Computed values

cubic Laves phase LuAl2 was studied in AM05, where its energy of formation equals -0.49 eV/atom.

Na1 O6 Sc1 Se2 (Pnma) was studied in BLYP, where its energy of formation equals -1.75 eV/atom.

O7 Sn2 Ta2 (Fd-3m) was studied in DFT-PBE, where its energy of formation equals -2.21 eV/atom.

Within r²SCANh, BaIn2O4 (P21/c) is found to have an energy of formation of -2.15 eV/atom.

Within r²SCAN, corrected for spin-orbit coupling, Hf3 Si2 (P4/mbm) is found to have an energy of formation of -0.85 eV/atom.

Cl3 Y1 (C2/m) was studied in vdW-DF2, where its energy of formation equals -2.61 eV/atom. When it is measured, the formation enthalpy is -984 kJ/mol, or -2.55 eV/atom (298 K).

ferberite (FeWO4) (P2/c) was studied in revPBE, where its energy of formation equals -1.63 eV/atom. When it is measured, the formation enthalpy is -1155 kJ/mol (powder, 298.15 K).

Within hybrid DFT (HSE06), B3 BeTe is found to have an energy of formation of -0.50 eV/atom.

La5 Si3 (I4/mcm) was studied in r²SCAN+D3, where its energy of formation equals -0.69 eV/atom.

Within RPBE, beta-FeSi2 is found to have an energy of formation of -0.39 eV/atom. When it is measured, the formation enthalpy is -18.6 kcal/mol (298 K).

Within hybrid DFT (HSE06), Mn4 Nb2 O9 (P-3c1) is found to have an energy of formation of -2.37 eV/atom.

B1 C1 Mo2 (Cmcm) was studied in revPBE, where its energy of formation equals -0.25 eV/atom.

Within HSEsol, Ni4B3 (Pnma) is found to have an energy of formation of -0.31 eV/atom. In experiments on it, the formation enthalpy is -179.1 kJ/mol (orthorhombic, 298 K).

Within r²SCANh, LaOs2 (P63/mmc) is found to have an energy of formation of -0.05 eV/atom.

Within hybrid DFT (HSE06), Cs1 In1 Te2 (C2/c) is found to have an energy of formation of -0.91 eV/atom.

Within DFT (r2SCAN), CoP (Pnma) is found to have an energy of formation of -0.50 eV/atom. Measurements on it find a formation enthalpy of -125.6 kJ/mol (298 K, relative to white phosphorus).